{"compound": "SrCaFeNbO6", "space_group": "F-43m, No. 216", "method": "DFT-PBE", "lattice constant a [Å]": 7.857, "density [g/cm³]": 5.101, "mean distance to the nearest neighbour [Å]": 2.117}
{"compound": "HfZrO4", "space_group": "Pmmn", "system": "+2% biaxial strain in the (001) plane", "method": "DFT-PBEsol", "lattice constant a [Å]": 3.640, "lattice constant b [Å]": 3.641, "lattice constant c [Å]": 10.23, "density [g/cm³]": 8.174, "mean distance to the nearest neighbour [Å]": 2.086, "shortest distance from Zr to its first shell of neighbours [Å]": 2.090}
{"compound": "MgAgAs-type LuNiSb", "method": "DFT-PBE", "lattice constant a [Å]": 6.279, "density [g/cm³]": 9.536, "mean distance to the nearest neighbour [Å]": 2.719, "measured": "a = 6.219 Å (diffraction)"}
{"compound": "LaCrGe3", "space_group": "P63/mmc, No. 194", "method": "DFT-PBEsol", "lattice constant a [Å]": 6.126, "lattice constant c [Å]": 5.651, "density [g/cm³]": 7.392, "mean distance to the nearest neighbour [Å]": 2.593, "shortest distance from Cr to its first shell of neighbours [Å]": 2.472, "longest distance from Cr to its first shell of neighbours [Å]": 2.472, "measured": "a = 6.198, c = 5.765 Å (polycrystal, 295 K, powder X-ray diffraction)"}
{"compound": "ordered In0.5Ga0.5S", "space_group": "P-6m2, No. 187", "method": "PBE+D3(BJ)", "lattice constant a [Å]": 3.733, "lattice constant c [Å]": 15.83, "density [g/cm³]": 4.324, "mean distance to the nearest neighbour [Å]": 2.445}
{"compound": "La5CrSn3", "space_group": "P63/mcm, No. 193", "method": "DFT-PBE", "lattice constant a [Å]": 9.803, "lattice constant c [Å]": 6.804}
{"compound": "VSiC2", "space_group": "P63mc", "system": "-2.25% uniaxial strain along [1-100]", "method": "DFT (r2SCAN)", "lattice constant a [Å]": 3.052, "lattice constant c [Å]": 10.55, "density [g/cm³]": 3.965, "mean distance to the nearest neighbour [Å]": 1.889, "shortest distance from Si to its first shell of neighbours [Å]": 1.857, "longest distance from Si to its first shell of neighbours [Å]": 1.922}
{"compound": "ScTaO4", "space_group": "Pnc2, No. 30", "method": "DFT-PBEsol", "lattice constant a [Å]": 5.125, "lattice constant b [Å]": 4.772, "lattice constant c [Å]": 5.665, "density [g/cm³]": 6.950, "mean distance to the nearest neighbour [Å]": 1.949}
{"compound": "Hf2Zr3Ti2N7", "space_group": "C2/m, No. 12", "method": "DFT-PBEsol", "lattice constant a [Å]": 10.45, "lattice constant b [Å]": 3.147, "lattice constant c [Å]": 9.436, "density [g/cm³]": 8.866, "mean distance to the nearest neighbour [Å]": 2.177, "β of the conventional cell [°]": 95.55}
{"compound": "Janus SnSSe", "space_group": "P3m1", "system": "P3m1 order with 50% unlike pairs", "method": "PBE+D3(BJ)", "lattice constant a [Å]": 3.749, "lattice constant c [Å]": 29.48, "density [g/cm³]": 5.315, "mean distance to the nearest neighbour [Å]": 2.640}
{"compound": "MnFeSn", "space_group": "P63/mmc, No. 194", "method": "DFT-PBEsol", "lattice constant a [Å]": 4.323, "lattice constant c [Å]": 5.258, "density [g/cm³]": 8.958, "mean distance to the nearest neighbour [Å]": 2.540}
{"compound": "thortveitite-type In2Si2O7", "system": "under biaxial strain of +3% in the (100) plane", "method": "DFT (LDA)", "lattice constant a [Å]": 6.406, "lattice constant b [Å]": 8.817, "lattice constant c [Å]": 4.845, "density [g/cm³]": 4.967, "mean distance to the nearest neighbour [Å]": 1.730, "shortest distance from In to its first shell of neighbours [Å]": 2.117, "measured": "In2Si2O7 (C2/m): a = 6.626, b = 8.604, c = 4.707 Å (single crystal, 300 K, single-crystal X-ray diffraction, on the paper's own axes); unstrained In2Si2O7 (C2/m): density 5112 kg/m³"}
{"compound": "Pr7Co4Pb13", "space_group": "P4/m, No. 83", "method": "DFT-PBE", "lattice constant a [Å]": 11.77, "lattice constant c [Å]": 4.661}
{"compound": "ordered GaAs0.4Sb0.6", "space_group": "R3m, No. 160", "system": "-1.5% axial strain in the [0001] direction", "method": "DFT-PBE", "lattice constant a [Å]": 4.285, "lattice constant c [Å]": 51.41, "density [g/cm³]": 5.263, "mean distance to the nearest neighbour [Å]": 2.568, "shortest distance from As to its first shell of neighbours [Å]": 2.468, "longest distance from As to its first shell of neighbours [Å]": 2.576}
{"compound": "HfNb2N3", "space_group": "P2/m, No. 10", "system": "pressurized to 5 GPa", "method": "DFT (r2SCAN)", "lattice constant a [Å]": 5.451, "lattice constant b [Å]": 3.121, "lattice constant c [Å]": 7.638, "density [g/cm³]": 10.38, "mean distance to the nearest neighbour [Å]": 2.189, "shortest distance from Hf to its first shell of neighbours [Å]": 2.176}
{"compound": "Fe3Co2Pt", "space_group": "P2/m, No. 10", "system": "under biaxial strain of +0.75% in the (001) plane", "method": "DFT-PBE", "lattice constant a [Å]": 2.608, "lattice constant b [Å]": 3.861, "lattice constant c [Å]": 7.516, "density [g/cm³]": 10.66, "mean distance to the nearest neighbour [Å]": 2.454, "shortest distance from Pt to its first shell of neighbours [Å]": 2.608}